We ran DFT (LDA) on tetragonal HfV2 (#141) (compare: elements) and found that its volume in LDA is 15.12 Å³ per atom, its formation energy in LDA is 0.028 eV per atom and its largest moment on an atom in LDA is 0.00 μB. When HfV2 (Fd-3m) is measured, the volume is 16.80 Å³/atom (diffraction).
We ran DFT (LDA) on orthorhombic BaNiP (#62) (compare: structure) and found that its volume in LDA is 21.30 Å³ per atom and its formation energy in LDA is -0.924 eV per atom.
When orthorhombic Mo2MnB4 (#71) (compare: mixture) is calculated with DFT (LDA), the volume in LDA is 8.84 Å³ per atom, the formation energy in LDA is -0.368 eV per atom and the largest moment on an atom in LDA is 1.42 μB.
We ran DFT (LDA) on rhombohedral Na4BaO3 (#148) (compare: mixture) and found that its volume in LDA is 15.02 Å³ per atom and its formation energy in LDA is -1.717 eV per atom.